Compound & Space group & System & Functional & Remark & Volume per atom [Å³/atom] & experimental value \\
\hline
InGa$_{5}$As$_{3}$Sb$_{3}$ & #156 & (0001) in-plane biaxial strain of +2.4% & r2SCAN50 & - & 26.8 & - \\
TlPF$_{6}$ (thallium hexafluorophosphate) & #166 & - & GGA-PBEsol & doubtful: two programs disagree under PBEsol & 15.0 & TlPF6 (Pa-3): volume 15.64 Å³/atom (diffraction) \\